DFT results

At the r2SCAN+SOC level, TaWAl6 [P4/mmm, tetragonal] shows a V/N of 15.3 Å³/atom.
At the DFT (PBEsol) level, Pt2Ga3 [P-3m1, trigonal] shows a density of states within about 0.2 eV of the Fermi energy of 0.228 states/eV per atom, a direction-averaged Drude plasma frequency of 5.158 eV, an in-plane Drude plasma frequency of 5.635 eV, a Drude ħω_p (c-axis component) of 4.039 eV, a product of resistivity and electron mean free path, averaged over directions of 16.80 10⁻¹⁶ Ω m² and a ρλ perpendicular to the c-axis of 14.46 10⁻¹⁶ Ω m².
At the DFT (PBE) level, Fe5Pt2Ni3 [P2/m, monoclinic] (under 12 GPa pressure) shows a density of states within about 0.2 eV of the Fermi energy of 0.628 states/eV per atom, a spin polarization near the Fermi level of -26.68 % and a largest on-site spin moment of 2.595 Bohr magnetons.
At the GW (G0W0@LDA) level, beta-SiC (under uniaxial strain of +1% in the [001] direction) shows a calculated band-gap energy of 2.22 eV. In the lab, unstrained SiC (3C, F-43m) shows a band gap of 2.2 eV (bulk).
At the HSE06@PBE level, reidite (ZrSiO4) [I41/a, tetragonal] (-1% biaxial strain parallel to (001)) shows a calculated band-gap energy of 6.37 eV. In the lab, unstrained ZrSiO4 (I41/amd) shows a band gap of 7.1 eV (estimate from synchrotron-excited luminescence spectra).
At the DFT (PBEsol) level, T′-phase Sm2CuO4 (same cell size and shape as Pr2CuO4) shows a net spin moment of 1.40 μB/atom.
According to DFT (PBE), δ-TaN [Fm-3m] has a ρ of 15.03 g/cm³, a mean nearest-neighbour distance of 2.208 Å, an a-axis lattice constant of 4.416 Å and an average nearest-neighbor distance at the 6-coordinate Ta site of 2.208 Å. When it is measured, the density is 15.6 g/cm³ (δ, fcc) and a = 4.336 Å (δ, fcc).
At the DFT (PBEsol) level, Ti3Ta3Al2C4 [P-3m1] (remark: without LO-TO splitting) shows a highest Γ-point phonon frequency of 674 1/cm.
According to PET-MAD-S 1.6 (machine-learned potential), GaBBi2 [P3m1] has an enthalpy of formation of 0.51 eV atom⁻¹.
At the PET-MAD-S 1.6 (machine-learned potential) level, CaPb2PSb [P3m1, trigonal] shows a V/N of 31.1 Å³/atom.
At the DFT (PBEsol) level, Fe3Pt2Pd3Cu4 [P2/m, monoclinic] (remark: not the ground state) shows a V/N of 13.0 Å³/atom.
According to r2SCAN meta-GGA, RbAsTe2 [P4/mbm] has a density of states within about 0.2 eV of the Fermi energy of 0.640 states/eV per atom.
At the DFT (PBEsol) level, LuNi5 [P6/mmm] shows an a-axis lattice constant of 4.760 Å, a lattice constant c of 3.898 Å, a ρ of 10.17 g/cm³, a mean nearest-neighbour distance of 2.443 Å, a shortest Ni nearest-neighbour distance of 2.380 Å and a maximum distance from Ni to its first-shell neighbors of 2.385 Å. As measured, it has a = 4.832 Å.
According to DFT-LDA, CuCo2GaO4 [C2/m, monoclinic] (under biaxial strain of +2.4% in the (100) plane, other dimensions fixed) has a mean nearest-neighbour distance of 1.905 Å, a shortest Co nearest-neighbour distance of 1.878 Å and a maximum distance from Co to its first-shell neighbors of 1.911 Å.
At the HSE06@PBE level, Zr3N4 [I-43d] shows a calculated lowest direct bandgap of 2.872 eV. Measurements on Zr3N4 (cubic Th3P4 type, I-43d) find a band gap of 1.6 eV (direct; spectroscopy combined with theory, soft X-ray spectroscopy).
According to PET-OMAD-S (machine-learned potential), ordered Hf0.5Ti0.5N [P-6m2, hexagonal] has a G_H of 149.1 GPa, an isotropic Young's modulus in the Voigt–Reuss–Hill (VRH) scheme of 371.2 GPa, an elastic constant C11 of 466.8 GPa, an elastic constant C12 of 153.8 GPa, an elastic constant C13 of 106.2 GPa and an elastic constant C33 of 520.1 GPa.